Formula & Symmetry & System & Theory & Result & lab value \\
\hline
rhombohedral InGaPAs & No. 160 & +1.5% isotropic strain within the (0001) plane & PET-MAD-S 1.6 (machine-learned potential) & lowest zone-center optical phonon frequency (negative if imaginary) 60.71 1/cm & - \\
cubic TlCl (thallium chloride) & No. 225 & ε_[001] = +0.75%, uniaxial & PBE & calculated bandgap 2.56 eV & unstrained TlCl (cubic, Pm-3m): band gap = 3.2 eV \\
cubic TaC & - & - & LDA & cell volume per atom 10.8 Å³/atom & volume = 11.04 Å³/atom (diffraction) \\
Co2ZnGe & Fm-3m & - & PBEsol & near-Fermi-level density of states (DOS, window half-width ≈ 0.2 eV) 0.660 states/eV per atom; avg. Fermi velocity v$_F$ 2.606 10⁵ m/s & - \\
trigonal intermetallic RuMo & No. 156 & - & PBE & calculated bandgap 0.00 eV & Mo0.5Ru0.5 (alloy): band gap = 0 eV (a metal, no gap) \\
hexagonal HfTi$_3$AlN$_3$ (hafnium titanium aluminum nitride) & No. 187 & ε_[11$\bar{2}$0] = +1%, uniaxial & PBE & near-Fermi-level density of states (DOS, window half-width ≈ 0.4 eV) 0.286 states/eV per atom & - \\
monoclinic Pb$_5$Se$_4$Te & No. 12 & at a pressure of 0.5 GPa & HSE06 & calculated bandgap 0.90 eV & - \\
monoclinic MgZn$_2$O$_3$ (magnesium zinc oxide) & No. 8 & -1% isotropic strain within the (010) plane & rigid-ion Morse (force field) & elastic strain energy 0.968 meV atom⁻¹; mean in-plane normal stress in the tension-positive convention -1.267 GPa & - \\
monoclinic Ni$_3$Sn$_2$Sb$_2$ (nickel tin antimonide) & No. 12 & - & PET-OMat-S (machine-learned potential) & cell volume per atom 18.5 Å³/atom & - \\
Pb2FeNbO6 & P4/mmm & +0.8% uniaxial strain along [001] & LDA & calculated bandgap 0.00 eV & unstrained PbFe0.5Nb0.5O3 (perovskite, Cm): band gap = 2.67 eV (ceramic) \\
hexagonal intermetallic Ti$_3$Pb & No. 194 & +2.4% isotropic strain within the (0001) plane & r²SCAN & unit cell dimension a 6.099 Å; c 4.722 Å; crystal density 7.660 g/cc; avg. NN distance r$_{NN}$ 2.925 Å; distance from titanium to the closest atom in its first coordination shell 2.905 Å; largest Ti–ligand distance in the first coordination shell 3.168 Å & - \\
orthorhombic H$_2$MnFeO$_4$ & No. 26 & at a pressure of 6 GPa & SCAN & magnetic moment per atom 0.12 Bohr magnetons per atom & - \\